With PET-MAD-S 1.6 (machine-learned potential), we obtain for Na$_{2}$Li$_{2}$TaNb$_{3}$Te$_{8}$ (space group Cm) an arithmetic mean of the Voigt and Reuss shear moduli of 32.18 GPa, a Hill-averaged Young's modulus of 79.40 GPa, a highest Γ-point phonon frequency of the simulation cell of 261.9 1/cm, an excess enthalpy over a mechanical mixture of P-3m1 NaLiNb$_{2}$Te$_{4}$ and P-3m1 NaLiTa$_{2}$Te$_{4}$ of 0.889 meV per atom, a Poisson's ratio (Hill) of 0.234 and a speed of sound (longitudinal, polycrystalline) of 3.742 km/s.
With r2SCAN meta-GGA, we obtain for Ga substituting for Al in Ag5Al2 (space group P-1) (1 in 8) an energy of substitution of 0.21 eV.
Calculations on a (11-20)-oriented surface of IrCo$_{2}$AgAl$_{4}$ (space group R-3m) (6.3 Å thick film) with r2SCAN meta-GGA (remark: doubtful) yield an average DOS within approximately ±0.2 eV of the Fermi level of 0.596 states/eV per atom.
With HSE06 hybrid DFT, we obtain for a (100)-oriented surface of Zn$_{2}$VO$_{4}$ (space group C2/m) (5.1 Å thick film) an IP of 6.33 eV.
With vdW-DF3-opt2, we obtain for a (001)-oriented surface of pyrite-type platinum dioxide (4.9 Å thick film) an electron work function of 6.71 eV.
Calculations on a slab model of the (010) surface of indium bismuthide (approximately 8 Å thick, indexed in the ordered unit cell, with Tl on the outermost In sites) with WC (remark: doubtful) yield an average DOS within approximately ±0.2 eV of the Fermi level of 0.597 states/eV per atom.
Calculations on a (010)-oriented surface of anticotunnite magnesium silicide (10.4 Å thick film) with r2SCAN meta-GGA yield a surface energy per unit area of 0.98 J/m^2.
Calculations on a (110)-oriented surface of BaMgH$_{4}$ (space group Cmcm) (11.8 Å thick film) with PBEsol+D3(BJ) yield a conduction band minimum below the vacuum level of 1.22 eV.
Calculations on a slab model of the (001) surface of Ta$_{4}$Mo (roughly 8 Å in thickness, a {100} face of the cubic parent, outermost tantalum substituted with niobium) with DFT-LDA yield an average DOS within approximately ±0.2 eV of the Fermi level of 1.165 states/eV per atom.
Calculations on a (010)-oriented surface of Cd$_{5}$Se$_{3}$Te$_{2}$ (space group R3m) (4.4 Å thick film) with SOGGA yield a conduction band minimum below the vacuum level of 3.61 eV.
Calculations on a Re substitutional on Ti (Re$_\text{Ti}$) in ZrTiSe$_{4}$ (space group P2/m) (1/4 substitution) with HSE06+D3(BJ) yield an energy of substitution of 3.57 eV.
Calculations on a (010)-oriented surface of Ba$_{3}$SiI$_{2}$ (space group Fddd) (10.4 Å thick film) with HSE06 hybrid DFT yield a calculated band gap of 0.83 eV.
Calculations on a (100)-oriented surface of CaAu$_{2}$Si$_{2}$ (space group I4/mmm) (12.9 Å thick film) with PBEsol+D3(BJ) yield an electron work function of 4.31 eV.
With HSE06 hybrid DFT, we obtain for CaZn$_{2}$GaSi (space group I-4m2) an average DOS within approximately ±0.4 eV of the Fermi level of 0.195 states/eV per atom.
With vdW-DF2, we obtain for a (11-20)-oriented surface of LaAuO (space group R-3m) (4.1 Å thick film) an IP of 4.10 eV.
Calculations on neutral As on the Pd site (As$_\text{Pd}$) in Sc$_{5}$Pd$_{2}$As (space group Fmmm) (supercell size: 32 atoms) with HSE06 hybrid DFT yield an average DOS within approximately ±0.4 eV of the Fermi level of 0.590 states/eV per atom.
With N12-SX, we obtain for a (100)-oriented surface of AgCu$_{2}$PSe$_{4}$ (space group I-42m) (14.3 Å thick film) a calculated minimum direct energy gap of 1.828 eV.
Experimentally, Zn2GeO4 (R-3) has a volume of 13.41 Å³/atom (diffraction). With rigid-ion Morse (force field), we obtain for zinc germanate (space group I-42d) an average volume per atom of 12.0 Å^3/atom.
With DFT (PBEsol), we obtain for a (101) film of Ta3B2 (about 9 Å thick, with Nb for the outermost Ta) an electron work function of 3.92 eV.
Calculations on NiSbAs (space group Pmn21) with MACE-MPA-0 (machine-learned potential) yield an arithmetic mean of the Voigt and Reuss shear moduli of 43.27 GPa, a Hill-averaged Young's modulus of 113.9 GPa, a Poisson's ratio (Hill) of 0.316, a speed of sound (longitudinal, polycrystalline) of 4.636 km/s, a v$_{t}$ (polycrystal) of 2.406 km/s and a Debye temperature from elastic wave velocities of 300.9 K.
Experimentally, undoped Te2Br (phase not stated) has an optical gap of 0.6 eV (powder, diffuse reflectance). With HSE06+D3(BJ), we obtain for Cl substituting for Br (site 2 of 2) in Te2Br (space group Pnma) (1 in 16) a calculated widest gap in the density of states around E$_{F}$ of 0.672 eV and a calculated energy of the lowest unoccupied state relative to the highest occupied state of 0.672 eV.
With MACE-MPA-0 (machine-learned potential), we obtain for ScIn$_{4}$N$_{5}$ (space group I4/m) a compression modulus of 173 GPa.
Calculations on Pt$_{2}$PdNi$_{3}$ (space group P3m1) with HSE06 hybrid DFT yield an average DOS within approximately ±0.2 eV of the Fermi level of 0.314 states/eV per atom, a spin polarization around the Fermi energy of -18.19 % and a maximum spin magnetic moment on a single atom of 1.357 μB.
With DFT (PBEsol), we obtain for the (0001) surface of V2WMo2 (space group R-3m) (13.3 Å film) an average DOS within approximately ±0.2 eV of the Fermi level of 0.729 states/eV per atom.